Ba2CePtO6 (space group Fm-3m) by DFT-r2SCAN → volume per atom 15 Å3/atom [experimental value: volume = 14.86 Å³/atom (diffraction)]
monoclinic BrClZr (space group C2/m, monoclinic) by r2SCAN, averaged at 300 K → direction-averaged hole mass 1.24 m₀
NaLi2PdH3 (space group P4/mmm) by DFT-r2SCAN → net magnetic moment μ 0.0 μ_B/atom
triclinic Ba3GeHf3S10 (space group P-1, triclinic) by r2SCAN+rVV10 → formation energy -1.9 eV/atom
hexagonal NaSbSr (space group P-62m, hexagonal) by DFT-r2SCAN → formation energy -1.0 eV/atom
hexagonal CsO12Te2V3 (space group P6_3, hexagonal) by DFT-r2SCAN → volume per atom 14 Å3/atom
body-centered cubic Ag3O4P by DFT-HSE06 → calculated band-gap energy 1.8 eV
tetragonal O6Sr2TiZr (space group P4/mmm, tetragonal) by r2SCAN with independent particles and HSE06's gap, where absorption reaches 1 per μm (remark: by direct transitions alone, 0.63 eV above the indirect gap) → threshold energy hν for an absorption coefficient of 1 per micron 3.98 eV
antifluorite K2O by DFT-HSE06 → net magnetic moment μ 0.0 μ_B/atom
rhombohedral H6HfNaRu (space group R3, rhombohedral) by DFT-r2SCAN → net magnetic moment μ 0.0 μ_B/atom
trigonal H3K2Na (space group P-3m1, trigonal) by r2SCAN+rVV10 → formation energy -0.3 eV/atom
tetragonal BiTeTh (space group P4/nmm, tetragonal) by r2SCAN+rVV10 → crystal density 10.13 g/cc, ΔE vs. competing phases -33 meV per atom, E_coh 4.89 eV/atom, Fermi-level density of states 0.48 per eV per atom
tetragonal BPt3Sm (space group P4mm, tetragonal) by DFT-r2SCAN → lowest principal value of ρ_e-ph at 300 K from the r2SCAN functional 7.70 μΩ·cm
tetragonal CdInPSe4 (space group I-4, tetragonal) by r2SCAN+rVV10 → formation energy -0.3 eV/atom
NaCdAs (space group Pnma) by DFT-r2SCAN → minimum vertical gap E_g,dir of the model's initial r²SCAN bands 0.25 eV
rhombohedral Au2Ra3 (space group R-3m, rhombohedral) by DFT-r2SCAN → formation energy -0.6 eV/atom
tetragonal Co2KP2 (space group I4/mmm, tetragonal) by DFT-r2SCAN → bulk resistivity at room temperature 18 μΩ·cm
trigonal Ca2PbSb2 (space group P-3m1, trigonal) by DFT-r2SCAN → volume per atom 33 Å3/atom
orthorhombic HgLi4P2 (space group Immm, orthorhombic) by r2SCAN+rVV10 → frequency of the lowest Γ-point optical mode -79 1/cm, highest Γ-point phonon frequency including LO–TO splitting 485 1/cm
tetragonal BaIn2Pt2 (space group I4/mmm, tetragonal) by r2SCAN+rVV10 → formation energy -0.8 eV/atom
kieserite-type MgSeO4·H2O by DFT-r2SCAN → volume per atom 11 Å3/atom
tetragonal Cl6MgRa2 (space group I4/m, tetragonal) by r2SCAN+rVV10 → volume per atom 26 Å3/atom
cubic AcP12Ru4 (space group Im-3, cubic) by PBEsol, Reuss's bound at 300 K → Reuss lower bound on the bulk modulus at T = 300 K from GGA-PBEsol 171.7 GPa
NiAs-type PtBi (space group P63/mmc) by PBEsol with the coupling to phonons → Sommerfeld coefficient 3.17 mJ/(mol K²)